Q: What does GGA-PBEsol give for Ca2CuZn6 [P-3m1]?
A: The energy of formation is -0.19 eV per atom.

Q: What does GGA-PBEsol give for cubic CaZrF6?
A: The energy of formation is -3.85 eV per atom.

Task: estimate the SCAN+rVV10 result for MnGe2SeTe2 [P3m1] (remark: not the ground state).
Answer: energy of formation -0.23 eV per atom

Q: What does rVV10 give for Mo4SSe5Te2 [Pm]?
A: The energy of formation is -0.51 eV per atom.

Q: What does mBEEF give for MoRu3Cu2 [P4/mmm]?
A: The energy of formation is 0.31 eV per atom.

Q: What does N12 give for Al4BAs3Sb2 [R3m] (remark: doubtful: it includes the strain energy of another functional's geometry)?
A: The energy of formation is 0.06 eV per atom.

Q: What does RPA@r2SCAN give for CaMg2Al2N4 [Cm]?
A: The energy of formation is -1.24 eV per atom.

Q: What does r²SCAN give for Ni2Co3 [R-3m]?
A: The energy of formation is 0.00 eV per atom.

Q: What does r²SCAN give for BeZnPb2Sb2As2 [P1]?
A: The energy of formation is -0.04 eV per atom.

Task: estimate the r²SCAN result for V2CO [R3m].
Answer: energy of formation -1.30 eV per atom

Task: estimate the rVV10 result for ZnSbP [P3m1].
Answer: energy of formation 0.12 eV per atom

Task: estimate the SevenNet-0 (machine-learned potential) result for Ba2GaO4 [I4/mmm].
Answer: energy of formation -2.18 eV per atom

Q: What does optB88-vdW give for SrBaO2 [I41/amd]?
A: The energy of formation is -3.07 eV per atom.

Q: What does HSE give for K2PtC2 [P-3m1]?
A: The energy of formation is -0.16 eV per atom.

Q: What does PET-MAD-S 1.6 (machine-learned potential) give for Ba4AsSbBr2 [P2/m]?
A: The energy of formation is -1.93 eV per atom.

Q: What does RPA@r2SCAN give for LiScNiSi [F-43m] (remark: doubtful: it includes the strain energy of another functional's geometry)?
A: The energy of formation is -0.62 eV per atom.

Q: What does r2SCAN+rVV10 give for In2Ga2AlSb5 [I-4m2]?
A: The energy of formation is -0.19 eV per atom.

Q: What does RPA@r2SCAN give for TaTe2H [R3m]?
A: The energy of formation is -0.47 eV per atom.

Task: estimate the r2SCAN+D3(BJ) result for AlSb [P6_3/mmc] (remark: doubtful: it includes the strain energy of another functional's geometry).
Answer: energy of formation 0.01 eV per atom
Experiment gives AlSb (F-43m) a formation enthalpy of -50.4 kJ/mol (298 K, tabulated standard enthalpy).

Q: What does optB88-vdW give for K2LiP [R3m] (remark: doubtful: it relaxed to a cell whose proportions differ from the given one's by over 8%)?
A: The energy of formation is -0.49 eV per atom.

Q: What does r2SCAN+D3(BJ) give for Mo4N3 [Cmmm]?
A: The energy of formation is -0.41 eV per atom.

Task: estimate the r²SCAN result for Cd2GeSiAs4 [I-42m].
Answer: energy of formation -0.10 eV per atom

Q: What does WC give for ordered Ge2.5Si1.5C3 [Cm] (remark: doubtful: it includes the strain energy of another functional's geometry)?
A: The energy of formation is 0.45 eV per atom.

Task: estimate the OFR2 result for BaIn5 [P6/mmm].
Answer: energy of formation -0.33 eV per atom

Task: estimate the GGA-PBEsol result for Y4Ir3Pd [P4/mmm].
Answer: energy of formation -0.80 eV per atom

Q: What does GGA-PBEsol give for Mg4Rh3Ir [R-3m]?
A: The energy of formation is -0.33 eV per atom.

Q: What does optB86b-vdW give for ordered AlP0.25Sb0.75 [R3m] (remark: doubtful: it includes the strain energy of another functional's geometry)?
A: The energy of formation is -0.22 eV per atom.

Q: What does WC give for KLa2NbO6 [C2/m] (remark: doubtful: it includes the strain energy of another functional's geometry)?
A: The energy of formation is -3.06 eV per atom.

Task: estimate the HSE result for HfZrTi2Ge2Si6 [C2].
Answer: energy of formation -0.50 eV per atom

Q: What does r2SCAN+SOC give for LaRh2SiAs [I4mm]?
A: The energy of formation is -1.10 eV per atom.

Task: estimate the RPA@r2SCAN result for InAl5N6 [P31m].
Answer: energy of formation -1.33 eV per atom

Q: What does BLYP give for La2TaNb3Rh4 [C222] (remark: doubtful: it includes the strain energy of another functional's geometry)?
A: The energy of formation is -0.47 eV per atom.